Si2CN4 (Aea2), +1% biaxial strain in the (001) plane
functional: EV93
mean electronic relative permittivity: 3.411
long-wavelength refractive index (mean over directions): 1.847

ScNb2Mn3 (P4/mmm, #123)
functional: HSE12s
remark: doubtful: the run may have ended in a false, metastable or unconverged electronic or spin state
volume: 16.1 Å³ per atom

Au2AgZn (P4/mmm)
functional: r2SCAN+D3(BJ)-ATM
formation energy: -0.16 eV per atom

InGa2PAs2 (P3m1)
functional: HISS+SOC
computed band gap: 1.06 eV

SrRhSn (P4/nmm)
functional: r2SCAN+rVV10
density of states within about 0.2 eV of the Fermi level: 0.716 states/eV per atom

La2Ni2GeSi (P-6m2, #187)
functional: r2SCAN
bulk modulus: 94 GPa

Ba3BiO (Pm-3m, #221)
functional: rMS-RPBEl
formation energy: -1.45 eV per atom

MnWV4 (F-43m, #216)
functional: PBEsol+DMFT
largest lasting moment of a d shell in the paramagnet: 2.445 μB
largest instantaneous moment of a d shell: 3.041 μB

AgAlS2 (R-3m, #166), +2% biaxial strain in the (0001) plane
functional: WC
volume: 20.2 Å³ per atom
measured: unstrained AgAlS2 (P3m1): volume 18.14 Å³/atom (diffraction)

InSc (P4/mmm, #123)
functional: PET-OMat-S (machine-learned potential)
volume: 22.6 Å³ per atom

ordered Hg0.25Zn0.75S (Cm, #8), at 1.5 GPa
functional: r2SCANh
computed band gap: 2.28 eV

BaMgC4 (Cmmm, #65)
functional: LDA
mean electron effective mass: 0.54 electron masses

TiSiC2 (R3m, #160), -1% biaxial strain in the (0001) plane
functional: PBEsol
remark: doubtful
static dielectric constant: 21.6

Y2Ir2Ga (Immm, #71)
functional: HSE06
formation energy: -1.00 eV per atom

HfNi6Sb (P4/mmm, #123)
functional: PBEsol
bulk modulus: 197 GPa

NiPtBr6 (R-3, #148)
functional: HSE06
remark: not the ground state
computed band gap: 1.70 eV